DFT results

At the DFT-r2SCAN level, Gd$_{4}$KH$_{3}$Br$_{8}$ [P$\bar{6}$m2, no. 187] (remark: the magnetic order is undecided) shows a largest site-resolved magnetic moment of 6.92 μB, a saturation magnetization of 0.00 T and a magnetic energy difference ΔE = E$_{other}$ − E$_{FM}$ (lowest-energy other order) of -20 meV per magnetic atom. According to DFT-r2SCAN, CuLaSeS [Pmmn, no. 59] has an enthalpy of formation of -1.57 eV atom⁻¹. At the r2SCAN+rVV10 level, Ga$_{2}$TeSe [Cm, no. 8] shows a K$_{0}$ of 28 GPa. According to AFQMC on cohesion (against r2SCAN), AuGaSe2 [C2] has a ΔE$_{coh}$ (AFQMC − DFT) of 0.06 eV atom⁻¹. According to r2SCAN+rVV10, phosphonium bromide (PH$_{4}$Br) [P4/nmm, no. 129] has a net magnetic moment μ of 0.00 μ_B/atom. At the r2SCAN+U+rVV10 level, VMn$_{2}$I$_{6}$ [Pnnm, no. 58] shows a net magnetic moment μ of 0.00 μ_B/atom. According to DFT-r2SCAN, CdPd$_{9}$Mn$_{2}$ [P4/mmm, no. 123] has an enthalpy of formation of -0.34 eV atom⁻¹. In the lab, Fe3Al (Fm-3m) shows a formation enthalpy of -78 kJ/mol (assessed experimental data). According to DFT-r2SCAN, L12 Fe3Al [Pm-3m] has an enthalpy of formation of -0.17 eV atom⁻¹. According to SCAN, MoLa$_{2}$O$_{6}$ [P$\bar{3}$c1, no. 165] has a ρ of 6.97 g/cm³. According to G0W0 from r2SCAN, HgSrSb$_{2}$O$_{7}$ [Imma, no. 74] has an offset of the lowest direct bandgap above the fundamental bandgap in one-shot GW before excitonic corrections of 0.21 eV. As measured, MgMoO4 (C2/m) has a volume of 13.23 Å³/atom (293 K, diffraction). According to DFT-r2SCAN, MgMoO4 [F-43m] has a cell volume per atom of 25.9 Å³/atom. According to r2SCANh, TiP$_{2}$S$_{6}$ [Fdd2, no. 43] has a theoretical bandgap energy of 2.30 eV.